Calculated properties

Task: estimate the EAM (force field) result for the Pd-Ag-Cu compound PdAgCu2 [P4/mmm, No. 123] (ε_biax = +1.5% in the (001) plane).
Answer: energy relative to the unstrained cell 0.611 meV/atom and mean in-plane stress, positive in tension 0.407 GPa

Q: What does GGA-PBEsol give for KLaHfTiO6 [F-43m, No. 216] (at 2 GPa)?
A: The calculated smallest direct gap is 2.384 eV.

Measurements on unstrained FeBr2 (P-3m1) find a saturation moment per atom of 1.416 μB (in a saturating field, 4.2 K, magnetization above the metamagnetic transition at 3.15 T).
Task: estimate the LDA result for CdI2-type FeBr2 [P-3m1] (+2% uniaxial strain along [11-20], other dimensions held).
Answer: net magnetic moment 1.33 μB per atom

Q: What does PET-OMat-S (machine-learned potential) give for TiSn3S4Te4 [R3m, No. 160] (remark: without LO-TO splitting)?
A: The highest zone-center phonon frequency is 326 cm⁻¹.